Calculated properties

[DFT-HSE06] CrMnSb2O8 (space group Cmmm, #65) (remark: not the ground state; doubtful: it includes the strain energy of another functional's geometry): ΔHf = -1.7 eV per atom
[DFT-r2SCAN] wolframite-type MgWO4: unit-cell parameter a = 4.680 Å, b lattice parameter = 5.683 Å, lattice parameter c = 4.937 Å [expt.: a = 4.689, b = 5.675, c = 4.929 Å (on the paper's own axes)]
[DFT-r2SCAN] YPt5As (space group P4/mmm), neutral Pt-on-As antisite, 28-atom cell, from the pure elements: formation energy = 1.8 eV
[DFT-PBEsol] Cr3WMo2C6 (space group P3m1, #156), neutral Mo vacancy defect (site 1 of 2), 48-atom host supercell: density of electronic states g(E) within roughly 0.4 eV on either side of the Fermi level = 0.328 states/eV per atom